| formula | space group | case | theory | remark | ω_max(Γ) [1/cm] | expt. |
|---|---|---|---|---|---|---|
| Li2AlIrO4 | P2/m | - | r²SCAN | without LO-TO splitting | 623 | - |
| Bi2STeBr2 | P3m1 | on the lattice of Bi2STeCl2 | LDA | without LO-TO splitting | 258 | - |
| B2 IrAl | Pm-3m, no. 221 | +2.25% biaxial strain parallel to (110), zero out-of-plane strain | PBEsol | without LO-TO splitting | 278 | - |
| trigonal K2CoO2F | P-3m1, no. 164 | - | r²SCAN | without LO-TO splitting | 569 | - |
| delta′-Ti2N | I41/amd | -1% biaxial strain in the (001) plane | PET-OMat-S (machine-learned potential) | without LO-TO splitting | 643 | - |
| Bi2Sb4O8Te | P-1 | - | MACE-MPA-0 (machine-learned potential) | without LO-TO splitting | 644 | - |
| tetragonal Ga6P2As3Sb | P-4m2, no. 115 | (001) biaxial strain, ε = +2% | SevenNet-0 (machine-learned potential) | without LO-TO splitting | 314 | - |
| orthorhombic BaPtInSn2 | Imm2, no. 44 | - | PBEsol | without LO-TO splitting | 179 | - |
| tetragonal MnRh2Al3 | P4/mmm, no. 123 | +1.5% biaxial strain parallel to (001), zero out-of-plane strain | SevenNet-0 (machine-learned potential) | without LO-TO splitting | 356 | - |
| CsBrF6 | R-3m | - | PET-OMat-S+D3(BJ) (machine-learned potential) | without LO-TO splitting | 537 | CsBrF6 (R-3): highest zone-centre phonon 562 cm⁻¹ (powder, Raman) |
| tetragonal dimanganese boride (Mn2B) | I4/mcm, no. 140 | lattice fixed to that of Co2B | PBEsol | without LO-TO splitting | 663 | - |
| rhombohedral rubidium niobate (RbNbO3) | R3m, no. 160 | - | SevenNet-l3i5 (machine-learned potential) | without LO-TO splitting | 600 | - |
| SiRu2O6 | P-31m | - | SevenNet-l3i5 (machine-learned potential) | without LO-TO splitting | 827 | - |
| ZrTe | P4/nmm | -2.4% biaxial strain in the (001) plane | LDA | without LO-TO splitting | 205 | - |
| MgZn3Te4 | P-43m | - | PBEsol | without LO-TO splitting | 266 | - |
| orthorhombic lead(II,IV) oxide (Pb3O4) | Pbam, no. 55 | (100) biaxial strain, ε = -0.75% | PBEsol | without LO-TO splitting | 500 | unstrained Pb3O4 (minium, P42/mbc): highest zone-centre phonon 548 cm⁻¹ (powder, 295 K, micro-Raman) |